Calculations on CaCl6Pb2 (I4/mmm) with PBE yield a length of lattice vector a of 5.566 Å, a unit cell dimension c of 17.74 Å, a calculated density of 4.032 g/cm^3 and a mean nearest-neighbour distance of 2.790 Å.

With LDA, we obtain for ordered Zr0.5Ti0.5S2 (P-4m2) (at a pressure of 16 GPa) a length of lattice vector a of 4.094 Å, a unit cell dimension c of 5.871 Å, a calculated density of 4.511 g/cm^3, a mean nearest-neighbour distance of 2.396 Å, a shortest Ti nearest-neighbour distance of 2.356 Å and a longest Ti bond length in the first coordination shell of 2.356 Å.

Calculations on HfN2W (P-6m2) (at a pressure of 2 GPa) with r2SCAN yield a length of lattice vector a of 2.936 Å, a unit cell dimension c of 5.773 Å, a calculated density of 15.04 g/cm^3, a mean nearest-neighbour distance of 2.180 Å, a shortest N nearest-neighbour distance of 2.130 Å and a dilatation ΔV/V of -0.640 %.

With PBE+D3(BJ), we obtain for ordered WS0.5Se1.5 (P-3m1) (at a pressure of 0.5 GPa) a length of lattice vector a of 3.240 Å, a unit cell dimension c of 25.07 Å, a calculated density of 9.278 g/cm^3, a mean nearest-neighbour distance of 2.491 Å, a shortest S nearest-neighbour distance of 2.418 Å and a longest S bond length in the first coordination shell of 2.418 Å.

Calculations on CrMoN2 (P-3m1) with PBEsol yield a length of lattice vector a of 2.766 Å, a unit cell dimension c of 5.354 Å, a calculated density of 8.238 g/cm^3 and a mean nearest-neighbour distance of 2.053 Å.

With PBEsol, we obtain for Ca2HgSb (Fm-3m) ((111)-plane biaxial strain: +3%) a length of lattice vector a of 7.657 Å, a calculated density of 5.964 g/cm^3, a mean nearest-neighbour distance of 3.203 Å, a shortest Ca nearest-neighbour distance of 3.198 Å, a longest Ca bond length in the first coordination shell of 3.354 Å and an ε_⊥ (normal to the (111) plane) of -1.950 %.

Calculations on HMoTi (Amm2) ((001)-plane biaxial strain: -2.4%) with PBEsol yield a length of lattice vector a of 4.033 Å, a b of 3.301 Å, a unit cell dimension c of 4.969 Å, a calculated density of 7.270 g/cm^3, a mean nearest-neighbour distance of 1.894 Å and a shortest H nearest-neighbour distance of 1.781 Å.

Calculations on Cs3F8V (P63mc) with PBE+U yield a length of lattice vector a of 8.967 Å and a unit cell dimension c of 7.064 Å.

With PBE+U, we obtain for CaGe4Mn3O12 (Im-3) a length of lattice vector a of 7.455 Å.

Calculations on tetrataenite (FeNi) with PBEsol yield a length of lattice vector a of 2.474 Å, a unit cell dimension c of 3.526 Å, a calculated density of 8.815 g/cm^3 and a mean nearest-neighbour distance of 2.474 Å. Experiment gives it a = 2.533, c = 3.582 Å (tetrataenite, X-ray diffraction). Experiment gives FeNi (tetrataenite, P4/mmm) a density of 8.275 g/cm³ (calculated from cell).

Calculations on ScAlAs2 (P3m1) (at 4 GPa) with PBE yield a length of lattice vector a of 4.083 Å, a unit cell dimension c of 6.834 Å, a calculated density of 3.732 g/cm^3, a mean nearest-neighbour distance of 2.477 Å and a mean distance d_avg of the 4 nearest atoms from the As site of 2.523 Å.

With r2SCAN, we obtain for Nb3O8V (Cmmm) (remark: not the ground state) a length of lattice vector a of 6.706 Å, a b of 6.768 Å, a unit cell dimension c of 6.066 Å, a calculated density of 5.521 g/cm^3, a mean nearest-neighbour distance of 1.999 Å and a shortest O nearest-neighbour distance of 1.984 Å.

With PBE, we obtain for Be3La2P4 (P-6m2) a length of lattice vector a of 7.426 Å, a unit cell dimension c of 4.219 Å, a calculated density of 3.533 g/cm^3, a mean nearest-neighbour distance of 2.306 Å, a shortest Be nearest-neighbour distance of 2.046 Å and a longest Be bond length in the first coordination shell of 2.186 Å.

With r2SCAN, we obtain for Hg7SSeTe5 (Cm) a length of lattice vector a of 19.70 Å, a b of 4.560 Å, a unit cell dimension c of 11.14 Å, a calculated density of 7.696 g/cm^3, a mean nearest-neighbour distance of 2.732 Å and an angle β between the conventional lattice vectors a and c of 111.7 degrees.

With PBE+D3(BJ), we obtain for HgBi2TiO6 (P4mm) a length of lattice vector a of 5.343 Å, a unit cell dimension c of 5.347 Å, a calculated density of 8.294 g/cm^3, a mean nearest-neighbour distance of 2.006 Å, a shortest O nearest-neighbour distance of 1.773 Å and a longest O bond length in the first coordination shell of 2.062 Å.

Calculations on Co8Ta6Zn15 (Fm-3m) with PBE yield a length of lattice vector a of 11.84 Å.

With PBE, we obtain for COV8 (P4/mmm) (at a pressure of 6 GPa) a length of lattice vector a of 3.923 Å, a unit cell dimension c of 7.800 Å, a calculated density of 6.026 g/cm^3, a mean nearest-neighbour distance of 2.115 Å and a mean distance d_avg of the 6 nearest atoms from the O site of 1.956 Å.

Calculations on Ga2LaRh3 (P6/mmm) ((0001)-plane biaxial strain: -1%) with PBEsol yield a length of lattice vector a of 5.517 Å, a unit cell dimension c of 3.854 Å, a calculated density of 9.596 g/cm^3, a mean nearest-neighbour distance of 2.614 Å, a shortest Ga nearest-neighbour distance of 2.500 Å and a longest Ga bond length in the first coordination shell of 2.500 Å.

With PBE, we obtain for Al4PrY (F-43m) a length of lattice vector a of 7.947 Å, a calculated density of 4.471 g/cm^3, a mean nearest-neighbour distance of 2.969 Å, a shortest Al nearest-neighbour distance of 2.806 Å and a longest Al bond length in the first coordination shell of 2.813 Å.

Calculations on TaMoN2 (P63/mmc) with r2SCAN yield a length of lattice vector a of 2.899 Å, a unit cell dimension c of 11.48 Å, a calculated density of 12.12 g/cm^3, a mean nearest-neighbour distance of 2.197 Å, a shortest Mo nearest-neighbour distance of 2.221 Å and a longest Mo bond length in the first coordination shell of 2.221 Å.

Calculations on a sheet of Hf3S2Se2Te2 with PBEsol yield a length of lattice vector a of 3.701 Å, a b of 19.31 Å, a mean nearest-neighbour distance of 2.611 Å, a distance between the outermost atomic planes of 3.861 Å, a shortest Te nearest-neighbour distance of 2.865 Å and a longest Te bond length in the first coordination shell of 2.886 Å.

With PBEsol, we obtain for As2NaSn2 (R-3m) a length of lattice vector a of 4.004 Å, a unit cell dimension c of 27.52 Å, a calculated density of 5.351 g/cm^3, a mean nearest-neighbour distance of 2.764 Å, a shortest As nearest-neighbour distance of 2.686 Å and a longest As bond length in the first coordination shell of 2.686 Å. Experimentally, it has a = 4, c = 27.562 Å (rhombohedral layered Zintl phase, hexagonal setting, powder XRD).

With r2SCAN, we obtain for Ti2Co2GeSi (P-6) (-1.5% uniaxial strain along [0001]) a length of lattice vector a of 6.075 Å, a unit cell dimension c of 7.339 Å, a calculated density of 6.676 g/cm^3, a mean nearest-neighbour distance of 2.404 Å, a shortest Ti nearest-neighbour distance of 2.549 Å and a longest Ti bond length in the first coordination shell of 3.181 Å.

With PBE, we obtain for Pb3Si3Sn2 (Pm) a length of lattice vector a of 7.630 Å, a b of 3.978 Å, a unit cell dimension c of 8.391 Å, a calculated density of 6.151 g/cm^3, a mean nearest-neighbour distance of 2.599 Å and an angle β between the conventional lattice vectors a and c of 90.14 degrees.

With r2SCAN+rVV10, we obtain for ordered Sn1.5Si0.5C (P3m1) ((0001)-plane biaxial strain: +1.2%) a length of lattice vector a of 3.289 Å, a unit cell dimension c of 12.29 Å, a calculated density of 5.884 g/cm^3, a mean nearest-neighbour distance of 2.130 Å, a shortest C nearest-neighbour distance of 1.487 Å and a longest C bond length in the first coordination shell of 1.487 Å.

Calculations on O8Ti3V (P-4m2) with PBE yield a length of lattice vector a of 3.787 Å, a unit cell dimension c of 9.631 Å, a calculated density of 3.877 g/cm^3, a mean nearest-neighbour distance of 1.938 Å, a shortest O nearest-neighbour distance of 1.926 Å and a longest O bond length in the first coordination shell of 2.026 Å.

With PBE, we obtain for CdMnO2 (C2/m) (-0.8% uniaxial strain along [100]) a length of lattice vector a of 5.615 Å, a b of 3.238 Å, a unit cell dimension c of 5.760 Å, a calculated density of 6.722 g/cm^3, a mean nearest-neighbour distance of 2.246 Å and a shortest Cd nearest-neighbour distance of 2.392 Å.

With PBE+D3(BJ), we obtain for MoSeTe (P-6m2) a length of lattice vector a of 3.383 Å, a unit cell dimension c of 13.21 Å, a calculated density of 7.672 g/cm^3, a mean nearest-neighbour distance of 2.625 Å, a shortest Te nearest-neighbour distance of 2.699 Å and a longest Te bond length in the first coordination shell of 2.699 Å.

With PBEsol, we obtain for O4SiZr (F-43m) (at a pressure of 1.5 GPa) (remark: doubtful) a length of lattice vector a of 8.197 Å and a mean distance d_avg of the 4 nearest atoms from the Zr site of 1.932 Å.

Calculations on BGaN2 (R3m) with r2SCAN yield a length of lattice vector a of 2.894 Å, a unit cell dimension c of 14.30 Å, a calculated density of 5.215 g/cm^3, a mean nearest-neighbour distance of 1.651 Å, a shortest B nearest-neighbour distance of 1.495 Å and a longest B bond length in the first coordination shell of 1.495 Å.

Calculations on NbO8Ta2V (Cmmm) ((010)-plane biaxial strain: -3%) with PBEsol yield a length of lattice vector a of 6.530 Å, a b of 6.895 Å, a unit cell dimension c of 5.777 Å, a calculated density of 8.092 g/cm^3, a mean nearest-neighbour distance of 1.969 Å and a shortest Ta nearest-neighbour distance of 1.945 Å.

With PBE, we obtain for BiMg14Si (Amm2) ((001)-plane biaxial strain: -1.5%) a length of lattice vector a of 10.07 Å, a b of 6.390 Å, a unit cell dimension c of 11.16 Å, a calculated density of 2.671 g/cm^3, a mean nearest-neighbour distance of 3.076 Å and a shortest Mg nearest-neighbour distance of 2.999 Å.